Simulation summary

| Compound | Space group | Case | Functional | Remark | Result | lab value |
|---|---|---|---|---|---|---|
| lithium niobium sulfide Li3NbS4 | P-43m, No. 215 | - | PBEsol | - | calculated density 1.850 g cm⁻³; nearest-neighbor distance averaged over all atoms 2.357 Å; lattice constant a 6.011 Å; avg. NN distance at the Li site (4 neighbors) 2.510 Å | Li3NbS4 (rock salt): density = 2.92 g/cm³ (powder, mechanochemically prepared, may contain amorphous phase, gas pycnometry) |
| Ag | R-3m | at 4 GPa | MACE-MPA-0 (machine-learned potential) | - | volume 17.3 Å3/atom | Ag (Fm-3m) at ambient pressure: volume = 17.06 Å³/atom (diffraction) |
| tantalum tungsten selenide TaWSe4 | P-6m2, No. 187 | uniaxial strain ε = +1% along [11-20] | PBE+D3(BJ) | - | computed energy gap 0.00 eV | - |
| intermetallic LaAg2 | P6/mmm, No. 191 | - | PBEsol | without LO-TO splitting | highest Γ-point phonon frequency 153 1/cm | - |
| cubic SnSrO3 | - | - | PBEsol | - | calculated density 6.305 g cm⁻³; nearest-neighbor distance averaged over all atoms 2.199 Å; lattice constant a 4.061 Å; avg. NN distance at the Sn site (6 neighbors) 2.031 Å | SnSrO3 (orthorhombic, Pnma): density = 6.56 g/cm³ (powder, X-ray density) |
| Mg2SiO4 | Fd-3m, No. 227 | (001)-plane biaxial strain: -1% | PBEsol | - | volume 9.4 Å3/atom | unstrained Mg2SiO4 (Fd-3m): volume = 9.36 Å³/atom (diffraction) |
| In2Al5P7 | R3m | - | PET-OMAD-S (machine-learned potential) | - | G_H 36.87 GPa; Young's modulus E in the Hill approximation 95.36 GPa; single-crystal elastic constant C11 133.1 GPa; single-crystal elastic constant C12 52.44 GPa; single-crystal elastic constant C13 43.53 GPa; single-crystal elastic constant C33 146.8 GPa | - |
| WMoS4 | R3m | +3% uniaxial strain along [11-20], other dimensions held | PBE+D3(BJ) | - | CBM effective mass 0.64 m₀ | - |